HgC4N2H4Cl2 (C2/m): calculated and measured properties

Volume. Calculations give 12.85 Å³/atom with r²SCAN+rVV10. Experiment gives 13.67 Å³/atom (293 K, diffraction).